We ran AFQMC on the volume (with the RPA's size correction) on parascandolaite (KMgF3) and found that its bulk modulus from auxiliary-field quantum Monte Carlo is 74.5 GPa, its equilibrium volume V_0 from auxiliary-field QMC is 12.67 Å³/atom and its auxiliary-field quantum Monte Carlo correction to the volume is 0.4 %. In the lab, KMgF3 (Pm-3m) shows a bulk modulus of 71.2 GPa (cubic perovskite, high-pressure synchrotron powder x-ray diffraction) and a volume of 12.70 Å³/atom (diffraction).
We ran DFT-r2SCAN on Rb2SnO2 (P212121, no. 19) and found that its B_0 is 20 GPa.